Simulation summary

- C₅H₄N₂O₃S₂ (space group P-1), external pressure of 1.5 GPa: r2SCAN+D3(BJ)-ATM cell volume per atom 10.2 Å³ per atom; vs lab value: C5H4N2O3S2 (P-1) at ambient pressure: volume 11.38 Å³/atom (293 K, diffraction)
- PbTi₃O₇ (space group P2₁/m), under uniaxial strain of -3% in the [010] direction: PET-OMat-S (machine-learned potential) cell volume per atom 12.5 Å³ per atom
- ordered SnS₀.₂Te₀.₈ (space group C2/m): PET-MAD-S 1.6 (machine-learned potential) cell volume per atom 30.9 Å³ per atom
- BaSr3O8 (space group Pmm2): TPSS cell volume per atom 18.7 Å³ per atom
- RhC₆N₆H₃ (space group P-31m): hybrid DFT (HSE06) cell volume per atom 13.8 Å³ per atom
- CrFe₃Te₄ (space group P-43m), -2% (001) biaxial strain: DFT (PBEsol) cell volume per atom 22.0 Å³ per atom
- Ta₂NbGe₂ (space group P4/mbm): MACE-MPA-0 (machine-learned potential) cell volume per atom 16.4 Å³ per atom
- HfP₂O₆F₂ (space group P-3m1): SevenNet-l3i5+D3(BJ) (machine-learned potential) cell volume per atom 14.1 Å³ per atom
- Ca4Ni4Si3Ge (space group R3): DFT (PBEsol) cell volume per atom 18.8 Å³ per atom
- Hf2MoSnTe6S2 (space group P2/m): rev-vdW-DF2 cell volume per atom 28.2 Å³ per atom
- B₂Al₃N₄P (space group I-4m2): DFT (r2SCAN) cell volume per atom 9.8 Å³ per atom
- Ru₆Cd₅P (space group Immm), external pressure of 20 GPa: MACE-MPA-0 (machine-learned potential) cell volume per atom 14.8 Å³ per atom